Compound	Space group	Case	experimental value	Functional	Remark	Result
(110) Zr<sub>4</sub>BN<sub>2</sub> surface	P4<sub>1</sub>22, no. 91	slab: large	-	the study of adsorption in BEEF-vdW (on RPBE's structures)	-	BEEF-vdW uncertainty in the adsorption energy of CO 0.40 eV
Mo11CoSi24	P1	(110) surface	-	r²SCAN	may be polar	E<sub>surf</sub> 1.8 J m-2
ZrNbO4F	P2221	-	-	HSE	-	calculated E<sub>gap</sub> 4.7 eV
(100) InY<sub>3</sub>O surface	Pm-3m, no. 221	-	-	RPBE	-	ΔE_N (RPBE) -2.90 eV
Zr<sub>7</sub>Sc	P-6m2, no. 187	-	-	r²SCAN	-	shear modulus 46 GPa; modulus of elasticity in tension 117 GPa
HgCa<sub>26</sub>O<sub>27</sub>	Fm-3m, no. 225	-	-	r²SCAN0	-	net magnetization 0.0 Bohr magnetons per atom
MoIrNbS<sub>7</sub>	C2/m, no. 12	NM calculation	-	r²SCAN+D4	-	E<sub>f</sub> -0.7 eV per atom
Ba2In2O5	P21/c	-	-	r²SCAN	-	shear modulus 11 GPa; modulus of elasticity in tension 30 GPa
(10-12) Sn<sub>3</sub>CaO<sub>4</sub> surface	P-62c, no. 190	-	-	r²SCAN	perhaps lowered by a distortion	E<sub>surf</sub> 0.4 J m-2
Ca2Pd2Cd	Immm	-	-	r²SCAN	-	bulk modulus B 65 GPa
(010) Sc<sub>2</sub>Se<sub>3</sub> surface	Fddd, no. 70	-	-	r²SCAN	-	E<sub>surf</sub> 0.5 J m-2
AlBaBO<sub>4</sub>	P2<sub>1</sub>/c, no. 14	-	-	r²SCAN	-	bulk modulus B 56 GPa
Hg<sub>17</sub>Mg<sub>18</sub>PbS<sub>36</sub>	C2, no. 5	-	-	r²SCAN	-	bulk modulus B 58 GPa
Nb<sub>2</sub>TaC<sub>2</sub>	R-3m, no. 166	-	-	r²SCAN	-	elongation of the equilibrium crystal habit 1; ECS flatness 1.031; fractional area of the dominant set of symmetry-equivalent faces on the Wulff polyhedron 85 %; surface energy weighted by Wulff facet area fractions 2.17 J m-2; E<sub>f</sub> of a 5 nm nanoparticle -0.404 eV per atom; ECS sphericity 0.84
Ba2Sn3O8	C2/m	-	-	HSE	-	calculated minimum vertical gap between the valence and conduction bands 4.44 eV; theoretical density 6.01 g cm⁻³; energy relative to competing phases 15 meV/atom
Nd2PdO4	Cmce	-	-	r²SCAN	-	volume 14 Å³ per atom
(11-20) Zn<sub>2</sub>Rh<sub>3</sub>Sb surface	P-3m1, no. 164	-	-	r²SCAN	-	E<sub>surf</sub> 1.2 J m-2
In<sub>3</sub>Te<sub>2</sub>	R-3m, no. 166	-	-	r²SCAN	-	E<sub>f</sub> -0.3 eV per atom
ZnGeAsP	Cc, no. 9	-	-	r²SCAN	-	electronic contribution to the dielectric constant from r2SCAN 11.84
WTi<sub>15</sub>Bi<sub>16</sub>O<sub>56</sub>	P-1, no. 2	-	-	r²SCAN	the magnetic order is undecided	net magnetization 0.0 Bohr magnetons per atom
CaY2Te4	P2/m	-	-	r²SCANh	-	net magnetization 0.0 Bohr magnetons per atom
(211) Nb<sub>6</sub>Ca<sub>4</sub>O<sub>19</sub> surface	I23, no. 197	-	-	r²SCAN+rVV10	from the mean of two faces 0.3 eV apart; the crystal distorts in a learned potential	CBM depth below vacuum (semi-local functional) 4.50 eV; ionisation potential from a semi-local functional 7.06 eV
Y11TaF36	C2	-	-	r²SCAN	-	E<sub>f</sub> -4.3 eV per atom
rhombohedral double perovskite MnNiLa<sub>2</sub>O<sub>6</sub>	-	-	MnNiLa2O6 (P21/c): saturation moment per atom 0.42 μB (polycrystal, magnetization at 5 K); MnNiLa2O6 (double perovskite): ordered moment 3 μB (ceramic, for Mn, neutron diffraction)	HSE	-	largest atomic magnetic moment 2.68 μB; saturation magnetization 0.51 T; energy of the lowest non-ferromagnetic order relative to the ferromagnetic state 24 meV per magnetic atom